Simulation summary

wurtzite GaP (P63mc); GFN1-xTB (tight binding); mean atomic volume 23 Å^3/atom; vs experiment: GaP (F-43m): volume 20.24 Å³/atom (diffraction)
WS2, sheet, two layers, turned 180°, S over W; optB88-vdW; CBM depth below vacuum 4.2 eV
BiSbSeTe2, two-dimensional structure, parallel-stacked bilayer, Te on top of Se; HSE06 (remark: doubtful); CBM depth below vacuum 4.3 eV
AsSbSe2Te, two-dimensional structure; r2SCAN+D3(BJ); calculated band gap E_g 1.0 eV
monoclinic PtNiSiGe (P2_1, No. 4), superlattice period 2 + 2; LDA; D(E) averaged from about 0.4 eV below to about 0.4 eV above E_F 0.313 states/eV per atom
Ge2P2Te, two-dimensional structure, parallel-stacked bilayer, P on top of Ge; r2SCAN+D3(BJ); D(E) averaged from about 0.2 eV below to about 0.2 eV above E_F 0.369 states/eV per atom
CuAu-ordered Ga2PAs (P-4m2, No. 115); PBEsol; hole effective mass (harmonic mean over directions) 0.143 m_0; shear modulus (VRH average) 47.96 GPa; E_Hill 119.1 GPa; C11 149.6 GPa; C12 26.84 GPa; C13 54.46 GPa
rhombohedral ScInGa2O6 (R3, No. 146), superlattice period 1 + 1; PBEsol; conduction-band effective mass 0.29 m_0
InTe, two-dimensional structure, double layer, interlayer rotation 180°, Te–Te eclipsed across the interface; PBE+D3(BJ); adhesion energy between the two layers 0.174 J/m²
B2CTe, two-dimensional structure; r2SCAN; D(E) averaged from about 0.2 eV below to about 0.2 eV above E_F 0.371 states/eV per atom
CuPt-type Ga2AsSb; PBE; formation enthalpy -0.2 eV/atom
Bi2Se3, two-dimensional structure, double layer, interlayer rotation 180°, Se–Se eclipsed across the interface; SevenNet-l3i5+D3(BJ) (machine-learned potential); adhesion energy between the two layers 0.203 J/m²
HfSe2, two-dimensional structure; optB86b-vdW (remark: doubtful: it includes the strain energy of another functional's geometry); formation enthalpy -1.1 eV/atom
4H hexagonal Ag; revPBE; D(E) averaged from about 0.4 eV below to about 0.4 eV above E_F 0.278 states/eV per atom
PbSe, sheet, two layers, turned 180°, Pb over a hollow; rVV10 (remark: doubtful); valence band maximum below the vacuum level 6.1 eV
rhombohedral Y2ScInN4 (R-3m, No. 166), superlattice period 2 + 2; PBE (remark: doubtful: it includes the strain energy of another functional's geometry); formation enthalpy -1.2 eV/atom
Bi2S3, two-dimensional structure, parallel-stacked bilayer, S on top of Bi; PBE+D3(BJ); valence band maximum below the vacuum level 6.1 eV
trigonal LiTi2O3 (P-3m1, No. 164); SevenNet-l3i5 (machine-learned potential); formation enthalpy -2.6 eV/atom
YCu2SiGe (I4mm); SevenNet-l3i5 (machine-learned potential); B_0 106 GPa
A15 Mo3Pt (Pm-3n); SCAN; D(E) averaged from about 0.4 eV below to about 0.4 eV above E_F 1.011 states/eV per atom
monoclinic Si3CSn2 (Cm, No. 8); MACE-MPA-0 (machine-learned potential); B_0 70 GPa
Janus SnSSe (P3m1); PBE+D3(BJ); C44 10.87 GPa; Hill-averaged Poisson ratio 0.246
ScGaInN3 (Pc), 2 + 2 superlattice; PBE (remark: doubtful: the cell isn't fully relaxed); hole effective mass (harmonic mean over directions) 0.523 m_0
tetragonal Sc2AlN3 (I4/mmm, No. 139); PBEsol; mean atomic volume 10 Å^3/atom